Calculated properties

Calculations on Rb2NaInI4 [P2/m, No. 10] (ε_biax = -0.75% in the (100) plane) with PET-OMAD-S+D3(BJ) (machine-learned potential) yield an average volume per atom of 39.2 Å^3/atom. Calculations on Cd2Cu [I4/mmm] with DFT (r2SCAN) yield an average volume per atom of 17.5 Å^3/atom. With r2SCAN+SOC, we obtain for LiCuInAlTe4 [I-4, No. 82] an average volume per atom of 30.1 Å^3/atom. With rev-vdW-DF2, we obtain for BaPdInAl2 [I4mm] an average volume per atom of 23.8 Å^3/atom. With DFT-PBEsol, we obtain for Cd4Zn4S7Se [P3m1] an average volume per atom of 22.2 Å^3/atom. With r2SCAN+D3(BJ), we obtain for CuZn2AlS4 [I-42m] an average volume per atom of 18.7 Å^3/atom. Calculations on Mg2Ge2PBi3 [C2, No. 5] with DFT (r2SCAN) yield an average volume per atom of 30.7 Å^3/atom. With PET-OMAD-S (machine-learned potential), we obtain for PdCuSb2 [P-3m1, No. 164] an average volume per atom of 19.5 Å^3/atom. With PET-OMAD-S (machine-learned potential), we obtain for InAl3P3As [Pmm2, No. 25] an average volume per atom of 22.2 Å^3/atom. Calculations on TaVMoIr [F-43m, No. 216] with PET-OMat-S (machine-learned potential) yield an average volume per atom of 15.4 Å^3/atom. Calculations on CsKAuP [P21/m] with DFT-PBEsol yield an average volume per atom of 30.4 Å^3/atom. With DFT-PBEsol, we obtain for SrPt6B2 [P6/mmm, No. 191] an average volume per atom of 16.5 Å^3/atom. With SOGGA, we obtain for Ca2IrH5 [I4mm] an average volume per atom of 11.4 Å^3/atom. Calculations on MgPbSeS [P1] with DFT (LDA) yield an average volume per atom of 23.9 Å^3/atom. With DFT-PBEsol, we obtain for ordered Sn0.75Ge0.25S2 [C2, No. 5] an average volume per atom of 26.7 Å^3/atom. With SG4, we obtain for cobalt distannide [I4/mcm, No. 140] (uniaxially strained by +1.5% along [110]) an average volume per atom of 17.8 Å^3/atom. Experimentally, unstrained CoSn2 (I4/mcm) has a volume of 18.42 Å³/atom (diffraction).